First-principles data

N2O3 in P-421m; DFT-HSE06; calculated Eg (direct): 3.95 eV
RaMgCl4 in I41/a; DFT-HSE06; calculated Eg (direct): 6.51 eV; calculated SOC-corrected band gap: 6.49 eV
hexagonal MoTe2 in P-62c; DFT-HSE06; calculated Eg (direct): 1.49 eV [expt.: MoTe2 (P63/mmc): smallest direct gap 1.03 eV (room-temperature photoluminescence)]
zircon-type LuAsO4; DFT-HSE06; calculated Eg (direct): 5.98 eV